As measured, Mg4Ta2O9 (P-3c1) at ambient pressure has a volume of 10.82 Å³/atom (diffraction). We ran GGA-PBEsol on corundum-type Mg4Ta2O9 in P-3c1 (at 6 GPa) and found that its volume per atom is 10.4 Å3/atom.
When monoclinic PtVMoS6 in Cm (at 2 gigapascals) is calculated with r²SCAN+rVV10, the maximum first-shell S–neighbour separation r_max is 2.503 angstrom and the volume strain εV is -3.788 %.
We ran HSE06+D3 on tetragonal CTe2 in P42/mnm (at 2 gigapascals) and found that its calculated bandgap energy is 0.53 eV.
When tetragonal RuNiSi in P4/nmm is calculated with GGA-PBEsol, the frequency of the lowest Γ-point optical mode (negative values denote imaginary frequencies) is 126.4 cm-1.
When monoclinic Hf3SSe3Te2 in Cm is calculated with rev-vdW-DF2, the N(E) within ~0.2 eV of EF is 0.130 states/eV per atom.
We ran MACE-MPA-0 (machine-learned potential) on RuCo6Ag3 in P3m1 (+3.6% uniaxial strain along [1-100], other dimensions held) and found that its strain energy is 13.75 meV/atom and its stress along the uniaxial loading direction (positive for tension) is 8.511 GPa.
When cubic Zr6AgSn in Pm-3 is calculated with PET-OMAD-S (machine-learned potential), the G_VRH is 39.26 GPa, the Young's modulus E in the Hill approximation is 104.2 GPa, the c11 is 184.6 GPa, the c12 is 58.21 GPa, the c44 is 28.26 GPa and the Poisson's ratio (Hill) is 0.327.
When rhombohedral HgZn4SSe4 in R3m is calculated with HSE, the calculated minimum direct band gap is 1.220 eV.
When orthorhombic InGaAs2 in Cmmm is calculated with mBEEF (remark: doubtful: it includes the strain energy of another functional's geometry), the E_f is 0.23 eV per atom.
When monoclinic Cs2PbHfSe4 in P2/m is calculated with GGA-PBEsol, the frequency of the lowest Γ-point optical mode (negative values denote imaginary frequencies) is 36.71 cm-1.
When Ga5BN5P in Cm is calculated with r²SCAN (remark: doubtful: the gap is so narrow that the bands may be inverted), the conduction-band effective mass is 0.20 m0.
When rhombohedral Ti3Te4 in R-3 (+1% biaxial strain parallel to (0001)) is calculated with PET-OMat-S (machine-learned potential), the volume per atom is 29.0 Å3/atom.
When tetragonal ScVNO in P4/mmm is calculated with HSE, the magnetization M is 0.00 Bohr magnetons per atom.
When monoclinic WSe3O12 in C2 (-2% strain applied along the [001] axis) is calculated with HSE, the calculated bandgap energy is 1.73 eV.
When orthorhombic WAu3 in Pmmn (-0.75% strain applied along the [010] axis) is calculated with r²SCAN, the N(E) within ~0.2 eV of EF is 1.041 states/eV per atom, the strain energy is 0.378 meV/atom and the stress along the uniaxial loading direction (positive for tension) is -0.946 GPa.
We ran HSE on orthorhombic GaAlB2As4 in Ima2 and found that its calculated bandgap energy is 1.22 eV.